DFT results

Experiment gives MgO3Zn2 (alloy, P63mc) a band gap of 3.99 eV (film, optical transmission). DFT-PBEsol gives MgO₃Zn₂ (No. 186) a computed band-gap energy of 1.29 eV.